Calculated properties

| crystal | space group | system | method | result | measured |
|---|---|---|---|---|---|
| lithium potassium bismuth bromide (LiK<sub>2</sub>BiBr<sub>6</sub>) | R-3 | fixed LiK<sub>2</sub>BiCl<sub>6</sub> cell | HISS | theoretical lowest direct bandgap 4.768 eV | - |
| potassium aluminum selenide (KAlSe<sub>2</sub>) | R-3m | - | PET-OMat-S (machine-learned potential) | C<sub>44</sub> 22.59 GPa; Poisson's ratio (Voigt–Reuss–Hill average) 0.260; isotropic aggregate V<sub>P</sub> 4.451 km/s; transverse wave speed c<sub>T</sub> in a polycrystalline solid 2.536 km/s; θ<sub>D</sub> from the mean sound velocity 288.9 K | - |
| hafnium zirconium tungsten nitride (HfZr<sub>2</sub>WN<sub>4</sub>) | Pmm2 | - | r²SCAN | formation enthalpy -1.42 eV/atom | - |
| double perovskite tricalcium tungstate | - | - | GGA-PBEsol | average volume per atom 12.7 Å^3/atom | volume 12.91 Å³/atom (diffraction) |